Formula	Space group	Theory	Remark	Theoretical band gap E_g [eV]	lab value
Lu3Se2S2	C2/m	r²SCAN+rVV10	-	0.00	-
NbLa2KO6	C2/m	G0W0 with spin-orbit coupling	-	5.73	-
potassium tetratitanate	C2/m	HSE06	-	4.92	band gap 3.54 eV (optical absorption edge)
NaNb3O8	Pmmn	HSE06	-	4.14	-
AlAgTeS	Cc	G0W0 with spin-orbit coupling	-	2.66	-
L12 lanthanum tristannide	-	r²SCAN+rVV10	-	0.00	band gap 0 eV (a metal, no gap)
SrLaMnSbO6	Pc	HSE06	-	3.21	-
Y4Sb3Se	Cmmm	r2SCAN	-	0.00	-
CsLiCrO4	F-43m	HSE06	-	4.37	-
Al3Ba3P5	R-3c	HSE06	-	2.12	-
Ag2GeSeS2	Cc	HSE06	-	1.34	-
Al2Ag2Te3S	C2	HSE06	-	2.13	-
Ba3Ti3O12B2	P-62m	DD-RSH-CAM with spin-orbit coupling	-	5.07	-
Rb5O2F	Cmcm	r2SCAN	-	0.62	-
ScNdI3	C2/m	DD-r²SCANH	4f levels left out	0.98	-
TaZrO4	P21/c	HSE06	-	0.00	-
lithium aluminum telluride	I-42d	HSE06	-	3.09	-
Ga2Si2O7	C2/c	HSE06	-	6.06	-
Ba2La2O5	Cmce	HSE06	-	4.63	-
Rh2Mo	Pnma	r2SCAN	-	0.00	Rh2Mo (ε, hexagonal, P63/mmc): band gap 0 eV (a metal, no gap)
galena (PbS)	Fm-3m	r²SCAN+rVV10	-	0.58	band gap 0.4 eV (298 K)
Bi2O3	P-421c	r²SCANh	-	2.79	band gap 2.58 eV (β, indirect)
Zn3CdS4	P-43m	HSE06	-	2.95	Cd0.25Zn0.75S (alloy, P63mc): band gap 3.2 eV (film, optical absorption)
Ni8AlSi2	R-3c	r2SCAN	-	0.00	-